Simulation summary

[PBEsol+D3] scheelite-type NaO₄I (remark: without LO-TO splitting): highest Γ-point phonon frequency = 746 1/cm [experiment: highest zone-centre phonon = 847.3 cm⁻¹ (powder, 293 K, Raman)]
[LDA (VWN)] TiZrBi₂Br₂, 2D sheet: magnetic moment = 0.05 μ_B/atom
[r2SCAN meta-GGA] monoclinic TiW₃ [C2/m], +2% uniaxial deformation along [010]: maximum distance from W to its first-shell neighbors = 3.185 angstrom, average lateral strain = -0.657 %
[GGA-PBE] InAlPSb [R3m]: near-Fermi-level density of states (DOS, window half-width ≈ 0.2 eV) = 0.084 states/eV per atom
[GGA-PBEsol] orthorhombic NiW [Pmm2], (001) in-plane biaxial strain of -1.5%: cell parameter a = 2.594 angstrom, lattice constant b = 3.640 angstrom, c-axis lattice parameter = 8.212 angstrom, D_calc = 15.58 g cm⁻³, average nearest-neighbor distance = 2.550 angstrom, d_min(Ni–first shell) = 2.511 angstrom
[GGA-PBE] FeCoNi [I4mm], at 4 GPa: change in cell volume = -1.996 %
[GGA-PBEsol] trigonal InAlN₂ [P3m1], +1% uniaxial deformation along [0001] (remark: without LO-TO splitting): highest Γ-point phonon frequency = 697 1/cm
[r2SCAN+rVV10] L12 MnNi₃ [Pm-3m] (remark: doubtful): mean magnitude of the group velocity on the Fermi surface = 4.575 10⁵ m/s
[r2SCAN meta-GGA] monoclinic Nb₃W₃Co₆Ag [Cm]: d_min(Co–first shell) = 2.353 angstrom, maximum distance from Co to its first-shell neighbors = 3.089 angstrom
[GGA-PBEsol] 21R-SiC [R3m], +1.5% strain along the [0001] axis, no transverse cell relaxation: calculated energy gap = 1.68 eV [experiment: unstrained SiC (21R, R3m): band gap = 2.86 eV (4.2 K, indirect, exciton gap (exciton binding energy not added))]
[GGA-PBEsol] tetragonal ScAlN₂ [P4/mmm], (100) in-plane biaxial strain of -1.2%: V/N = 9.8 Å³ per atom
[DFT-LDA] trigonal GeSi₃O₈ [P3]: directional harmonic mean hole mass ⟨1/mh*⟩⁻¹ = 1.787 m_e
[PET-MAD-S 1.6 (machine-learned potential)] cubic Li₂AgSn [Fm-3m]: E_f = -0.30 eV per atom
[vdW-DF-cx] monoclinic LuSbP [C2]: near-Fermi-level density of states (DOS, window half-width ≈ 0.4 eV) = 0.241 states/eV per atom
[MACE-MPA-0 (machine-learned potential)] γ-TiH [P4₂/mmc]: V/N = 10.0 Å³ per atom
[SevenNet-l3i5 (machine-learned potential)] HfSiC2 [R3m] (remark: doubtful: the cell is unstable against strain in DFT): C44 = 35.89 GPa, polycrystalline Poisson's ratio ν (Hill average) = 0.339, longitudinal wave velocity of the polycrystalline aggregate = 5.908 km s⁻¹, transverse wave speed cT in a polycrystalline solid = 2.915 km s⁻¹, Debye characteristic temperature from elastic data = 408.4 K